Calculated properties

Within PBEsol, hexagonal LiO (-0.75% (0001) biaxial strain) is found to have a lattice parameter along the a axis of 3.102 Å, a c of 7.568 Å, a ρ of 2.416 g/cc, a mean nearest-neighbor separation of 1.782 Å, a smallest first-neighbour distance of oxygen of 1.531 Å and a maximum first-shell O–neighbour separation r_max of 1.531 Å. When unstrained LiO (hexagonal, P63/mmc) is measured, the density is 2.36 g/cm³. When unstrained LiO (P63/mmc) is measured, a = 3.183, c = 7.726 Å (diffraction).

Within rev-vdW-DF2, Sn₂AsF [Pmn2₁] is found to have a lattice parameter along the a axis of 3.986 Å, a cell length b of 9.854 Å, a c of 5.168 Å, a ρ of 5.421 g/cc and a mean nearest-neighbor separation of 2.512 Å.

Within PBE+D3(BJ), PrBiTe2Cl2 [P4mm] is found to have a lattice parameter along the a axis of 4.464 Å, a c of 8.234 Å, a ρ of 6.840 g/cc, a mean nearest-neighbor separation of 2.924 Å, a smallest first-neighbour distance of bismuth of 2.948 Å and a maximum first-shell Bi–neighbour separation r_max of 3.298 Å.

An ultrathin sheet of SnVSe₄ (uniaxial strain of -2% parallel to the shortest primitive vector) was studied in PBEsol, where its lattice parameter along the a axis equals 3.395 Å, its cell length b equals 6.617 Å, its mean nearest-neighbor separation equals 2.514 Å, its thickness d from the bottommost to the topmost atom equals 3.144 Å, its smallest first-neighbour distance of selenium equals 2.463 Å and its maximum first-shell Se–neighbour separation r_max equals 2.732 Å.

Within PBE, WAs₂ [C2/m] (uniaxial strain ε = +1.5% along [100]) is found to have a lattice parameter along the a axis of 9.308 Å, a cell length b of 3.342 Å, a c of 7.748 Å, a ρ of 10.56 g/cc, a mean nearest-neighbor separation of 2.584 Å and a smallest first-neighbour distance of arsenic of 2.504 Å. When WAs2 (C2/m) is measured, a = 9.085, b = 3.318, c = 7.69 Å (powder, X-ray diffraction, on the paper's own axes).

Within PBE, ordered Ge₀.₅Si₀.₅O₂ [I-4] is found to have a lattice parameter along the a axis of 5.047 Å, a c of 7.506 Å, a ρ of 2.861 g/cc, a mean nearest-neighbor separation of 1.657 Å, a smallest first-neighbour distance of germanium of 1.755 Å and a maximum first-shell Ge–neighbour separation r_max of 1.755 Å.

Within PBE, Sn₆Fe₆Sc [P6/mmm] is found to have a lattice parameter along the a axis of 5.374 Å and a c of 8.902 Å.

Fe₃Sc₂Si [P6₃/mmc] was studied in PBE, where its lattice parameter along the a axis equals 4.986 Å and its c equals 7.877 Å. Experiment gives it a = 4.962, c = 8.079 Å (Mg2Cu3Si type, X-ray diffraction).

AlMnGd₂O₆ [R-3] (under 4 GPa) was studied in PBE, where its lattice parameter along the a axis equals 5.419 Å, its c equals 12.86 Å, its ρ equals 7.498 g/cc, its mean nearest-neighbor separation equals 1.984 Å, its smallest first-neighbour distance of aluminum equals 1.899 Å and its maximum first-shell Al–neighbour separation r_max equals 1.899 Å.

MoW₂S₃Se₃ [Cm] (+1.5% (001) biaxial strain) was studied in PBE+D3(BJ), where its lattice parameter along the a axis equals 16.96 Å, its cell length b equals 3.265 Å, its c equals 6.456 Å, its ρ equals 7.727 g/cc, its mean nearest-neighbor separation equals 2.456 Å and its smallest first-neighbour distance of sulfur equals 2.412 Å.

Within PBE, Ru₁₀CrNb₅B₄ [P4/m] is found to have a lattice parameter along the a axis of 9.403 Å and a c of 2.988 Å.

Ti₅HfN₆ [P-1] (+2.4% (100) biaxial strain) was studied in r2SCAN, where its lattice parameter along the a axis equals 3.109 Å, its cell length b equals 6.214 Å, its c equals 6.746 Å, its ρ equals 6.765 g/cc, its mean nearest-neighbor separation equals 2.095 Å and its smallest first-neighbour distance of hafnium equals 2.162 Å.

Pb2HfRuO6 [P4/mmm] (at 5 GPa) was studied in PBE, where its lattice parameter along the a axis equals 4.030 Å, its c equals 8.083 Å, its ρ equals 9.992 g/cc, its mean nearest-neighbor separation equals 2.163 Å and its average of the 6 shortest interatomic distances from the Ru site equals 2.002 Å.

Ag2S [Cmcm] was studied in PBEsol, where its lattice parameter along the a axis equals 4.646 Å, its cell length b equals 6.950 Å, its c equals 7.205 Å, its ρ equals 7.075 g/cc, its mean nearest-neighbor separation equals 2.417 Å and its d_min(Ag–any atom) equals 2.390 Å. Measurements on Ag2S (α, monoclinic, P21/c) find a density of 7.23 g/cm³.

Within PBEsol, MgZnW2O8 [P2] (+1% uniaxial strain along [001]) is found to have a lattice parameter along the a axis of 4.668 Å, a cell length b of 5.681 Å, a c of 4.979 Å, a ρ of 7.362 g/cc, a mean nearest-neighbor separation of 1.883 Å and a smallest first-neighbour distance of magnesium of 2.069 Å.

Within PBEsol, SnGe3Si8 [P3m1] (-2.4% biaxial strain in the (0001) plane) is found to have a lattice parameter along the a axis of 3.836 Å, a c of 19.74 Å, a ρ of 3.706 g/cc, a mean nearest-neighbor separation of 2.366 Å, a smallest first-neighbour distance of silicon of 2.341 Å and a maximum first-shell Si–neighbour separation r_max of 2.580 Å.